Computed values

Within MACE-MPA-0 (machine-learned potential), orthorhombic SrNbO₃ (Pnma) is found to have a mean atomic volume of 13 Å³ per atom. In the lab, it shows a volume of 13.07 Å³/atom (diffraction).
The (010) surface of TiMo2NbC4 (C2/m) (4.6 Å film) was studied in DFT (r2SCAN), where its surface energy σ equals 3.1 J/m2.